First-principles data

Formula & Symmetry & System & measured & Method & Remark & Result \\
\hline
orthorhombic Ba2 Bi4 In3 & Cmce & - & - & r2SCAN+rVV10 & - & atomic volume 33.4 A^3/atom \\
orthorhombic Al1 La3 S6 & Cmc2_1 & - & - & HSE06 & - & atomic volume 26.1 A^3/atom \\
triclinic Mg3 Mo4 Na2 O16 & P1 & - & - & r2SCAN, without spin-orbit coupling, at 300 K & - & electron density-of-states effective mass 8.24 m_0; valence-band DOS effective mass 13.69 m_0 \\
zinc-blende CdS & F-43m & (110) surface & - & r2SCAN+rVV10 & - & γ_surf 0.58 J m⁻² \\
monoclinic Ag1 Bi2 Cl1 Se3 & P2_1/m & - & - & strained cells' stresses (r2SCAN+rVV10) & - & longitudinal elastic modulus (AMSET input) 75 GPa \\
AgCd2AlO4 & I-42m & - & - & B3LYP & - & calculated E_g 1.71 eV \\
Gd4Te7 & P2 & - & - & r2SCAN+rVV10 & - & maximum magnetic moment on an individual atom 7.06 Bohr magnetons; J_s 0.00 T; E(lowest non-FM order) − E(FM) -3 meV per magnetic atom \\
orthorhombic As2 K2 Si1 & Ibam & - & - & r²SCAN & - & density ρ 2.87 g/cm3; ΔE vs. competing phases -90 meV/atom; cohesive energy E_c 3.01 eV/atom \\
Ca3Ti2O7 & Cmc21 & - & band gap 3.94 eV (single crystal, 300 K, optical absorption) & r²SCAN & - & calculated E_g 2.90 eV \\
Ag4(SeO4)Te & P213 & - & - & r²SCAN & - & ΔH_f -0.44 eV/atom \\
orthorhombic Ba2 Mo1 O4 & Immm & - & - & r2SCAN+U & the magnetic order is undecided & net magnetic moment μ 0.00 Bohr magnetons per atom \\
half-Heusler TaRhSn & - & - & - & HSE06 & - & calculated E_g 1.62 eV \\